Computed values

* monoclinic In3AuSn [#8]: PBEsol lattice constant a 22.10 Å, lattice constant b 3.498 Å, lattice constant c 3.138 Å, density 9.129 g/cm³, mean distance to the nearest neighbour 3.005 Å, β of the conventional cell 98.09 °
* tetragonal Hf2Ti3N5 [#139], sulfur substitutional on nitrogen (next to 1 Hf and 5 Ti), 1 in every 25 substituted: r²SCAN lattice constant a 3.113 Å, lattice constant c 22.06 Å, mean distance from the doped site to its 6 nearest neighbours 2.406 Å, change in volume per atom 2.149 %
* AgAsO3 [C2/c]: PBE lattice constant a 11.46 Å, lattice constant b 11.08 Å, lattice constant c 5.202 Å, density 4.833 g/cm³, mean distance to the nearest neighbour 1.809 Å, β of the conventional cell 106.4 °
* MgCu2-type SrAl2 [#227], barium substitutional on strontium, 25% Ba substitution: PBEsol lattice constant a 8.247 Å, mean distance from the doped site to its 16 nearest neighbours 3.471 Å, change in volume per atom 1.619 %
* rhombohedral YAl4N5 [#166], carbon substitutional on nitrogen (site 1 of 3), 5% C substitution: PBEsol lattice constant a 2.993 Å, lattice constant c 36.79 Å, mean distance from the doped site to its 6 nearest neighbours 2.199 Å, change in volume per atom 0.613 %
* trigonal AgPtCu [#156], gold substitutional on platinum, 11.1% Au substitution: PBEsol lattice constant a 2.748 Å, lattice constant c 6.630 Å, mean distance from the doped site to its 12 nearest neighbours 2.768 Å, change in volume per atom 0.647 %
* HgIn, film, in (11-20) orientation,, approximately 7 Å thick: PBE lattice constant a 5.015 Å, lattice constant b 6.426 Å, mean distance to the nearest neighbour 3.076 Å, height between the outermost atoms 5.769 Å
* orthorhombic HfZrTi2Se8 [#25]: PBEsol lattice constant a 3.608 Å, lattice constant b 5.203 Å, lattice constant c 15.85 Å
* Li2MgTl [Fm-3m], Zn substituting for Tl, 6.25% Zn: PBEsol lattice constant a 6.649 Å, mean distance from the doped site to its 8 nearest neighbours 2.831 Å, change in volume per atom -0.828 %
* InGaSe2 [Pmn21], Pb substituting for In, 12.5% Pb: PBEsol lattice constant a 3.985 Å, lattice constant b 4.361 Å, lattice constant c 10.78 Å, mean distance from the doped site to its 4 nearest neighbours 2.839 Å, change in volume per atom -0.942 %
* cubic lithium bismuthide, indium substitutional on lithium (next to 4 Bi and 4 Li), 2.08% In substitution: PBEsol lattice constant a 6.724 Å, mean distance from the doped site to its 8 nearest neighbours 3.027 Å, change in volume per atom 2.249 %
* monoclinic ZnAl6SiN8 [#6], carbon substitutional on nitrogen (site 1 of 6), 1 in every 16 substituted: PBE lattice constant a 5.000 Å, lattice constant b 6.340 Å, lattice constant c 5.426 Å, mean distance from the doped site to its 4 nearest neighbours 1.979 Å, change in volume per atom 0.976 %
* RhNiAl2 [P4/mmm]: PBE lattice constant a 2.959 Å, lattice constant c 5.871 Å, density 6.962 g/cm³, mean distance to the nearest neighbour 2.539 Å, shortest distance between two atoms 2.522 Å
* orthorhombic VCoSi [#62]: PBEsol lattice constant a 5.891 Å, lattice constant b 3.520 Å, lattice constant c 6.749 Å, density 6.548 g/cm³, mean distance to the nearest neighbour 2.309 Å, shortest distance between two atoms 2.221 Å [experiment: a = 5.941 Å (powder, Guinier X-ray diffraction, on the paper's own axes)]
* trigonal Cd6S5Te [#156], lithium substitutional on cadmium (site 4 of 6), 16.7% Li substitution: PBEsol lattice constant a 4.123 Å
* W2Mo2S5Se3, 2D sheet: r²SCAN lattice constant a 3.234 Å, lattice constant b 11.20 Å, height between the outermost atoms 3.307 Å
* SnSi3C4 [P3m1]: PBEsol lattice constant a 3.197 Å, lattice constant c 10.55 Å
* tetragonal YBi2O4Br [#123], selenium substitutional on bromine, 1 in every 4 substituted: PBEsol lattice constant a 3.855 Å, lattice constant c 9.014 Å, mean distance from the doped site to its 20 nearest neighbours 3.599 Å, change in volume per atom -1.326 %
* trigonal InAl3N4 [#156]: PBEsol lattice constant a 3.207 Å, lattice constant c 10.46 Å, density 4.488 g/cm³, mean distance to the nearest neighbour 1.914 Å, mean distance from In to its 4 nearest neighbours 2.096 Å
* trigonal tellurium [#152], substitutional bromine dopant, 1 in every 27 substituted: PBE (remark: doubtful: the k-mesh, or the interpolation on it, may be too coarse) lattice constant a 4.625 Å, lattice constant c 5.820 Å, mean distance from the doped site to its 2 nearest neighbours 3.061 Å, change in volume per atom -0.234 %
* TaSeTe [R3m], Bi substituting for Se, 25% Bi: PBE+D3(BJ) lattice constant a 3.497 Å, lattice constant c 20.14 Å, mean distance from the doped site to its 3 nearest neighbours 2.919 Å, change in volume per atom 1.426 %
* trigonal lithium aluminate [#156], magnesium substitutional on aluminum, 1 in every 9 substituted: PBEsol lattice constant a 3.063 Å, lattice constant c 4.910 Å, mean distance from the doped site to its 4 nearest neighbours 2.040 Å, change in volume per atom 0.176 %
* orthorhombic zinc [#63]: PBEsol lattice constant a 2.589 Å, lattice constant b 4.512 Å, lattice constant c 4.890 Å, density 7.604 g/cm³, mean distance to the nearest neighbour 2.589 Å, mean distance from Zn to its 12 nearest neighbours 2.732 Å [experiment: Zn (distorted hcp, P63/mmc): density = 7.14 g/cm³ (298 K)]
* ferroelectric LiNbO3 [R3c]: PBE lattice constant a 5.183 Å, lattice constant c 14.00 Å [experiment: a = 5.147, c = 13.856 Å (stoichiometric)]
* CoFe [R-3m], Zn substituting for Fe, 1 in 16: PBE lattice constant a 2.534 Å, lattice constant c 12.26 Å, mean distance from the doped site to its 12 nearest neighbours 2.537 Å, change in volume per atom 0.229 %
* indium(I) chloride, film, in (001) orientation,, approximately 9 Å thick: PBEsol lattice constant a 4.234 Å, lattice constant b 11.87 Å, mean distance to the nearest neighbour 2.786 Å, height between the outermost atoms 6.320 Å
* rhombohedral CaAg4Bi2 [#166]: PBE lattice constant a 4.860 Å, lattice constant c 24.47 Å
* orthorhombic Hf3Zr2Sn [#25]: PBEsol lattice constant a 3.183 Å, lattice constant b 15.16 Å, lattice constant c 5.388 Å
* tetragonal Rb2BrI [#123]: PBEsol lattice constant a 4.220 Å, lattice constant c 8.444 Å, density 4.172 g/cm³, mean distance to the nearest neighbour 3.625 Å, mean distance from Rb to its 14 nearest neighbours 3.898 Å
* FeMoSi2, film, in (001) orientation,, ~9 Å thick, indexed on the ordered crystal's axes: PBEsol lattice constant a 4.621 Å, lattice constant b 4.650 Å, mean distance to the nearest neighbour 2.351 Å, height between the outermost atoms 8.008 Å
* rhombohedral Sn2GeSi [#160]: LDA lattice constant a 4.211 Å, lattice constant c 21.09 Å, density 5.200 g/cm³, mean distance to the nearest neighbour 2.555 Å, shortest distance between two atoms other than H 2.522 Å
* orthorhombic Ga2AlNAs2 [#44]: PBE lattice constant a 3.743 Å, lattice constant b 3.833 Å, lattice constant c 15.65 Å, density 4.887 g/cm³, mean distance to the nearest neighbour 2.243 Å, shortest distance between two atoms 2.033 Å